HSE06 hybrid DFT gives the (111) surface of Cs2NpBr6 in Fm-3m (6.3 Å film) a net moment of 0.33 μB/atom. GGA-PBEsol gives the (10-11) facet of Cr2Rh2C in R-3m (slab thickness = 4.7 Å) (remark: doubtful) a net moment of 0.14 μB/atom. SOGGA gives Sr3Cr2O8 in C2 a net moment of 0.15 μB/atom. When Sr3Cr2O8 (monoclinic, orbitally ordered, C2/c) is measured, the saturation moment per atom is 0.1515 μB (single crystal, in a saturating field, 1.5 K, pulsed high-field magnetisation). rev-vdW-DF2 gives IrRhCo2 in I-4m2 a net moment of 0.61 μB/atom. GGA-PBEsol predicts that YFeGe2 in R-3m (remark: not the ground state) has a net moment of 0.17 μB/atom. GGA-PBEsol gives Ti3Au4 in I4/mmm a net moment of 0.04 μB/atom. r2SCAN+rVV10 gives the (0 0 1) facet of Mo2IrNiGe2 in P-4m2 (slab thickness = 18.9 Å) a net moment of 0.27 μB/atom. HISS predicts that the (1 1 0) facet of TaNbCrFe in P4mm (slab thickness = 8.6 Å) has a net moment of 0.62 μB/atom. HSE06 hybrid DFT predicts that the (1 1 0) facet of potassium hexabromoosmate in C2/m (slab thickness = 5.9 Å) has a net moment of 0.22 μB/atom. r2SCAN meta-GGA predicts that the (0 1 0) facet of EuIrSn2 in Cmcm (slab thickness = 11.0 Å) has a net moment of 1.73 μB/atom. HSE06 hybrid DFT gives BaSr3Ni2O8 in Amm2 a net moment of 0.02 μB/atom. GGA-PBEsol gives Fe3Co4Ge2 in P-3m1 a net moment of 1.39 μB/atom.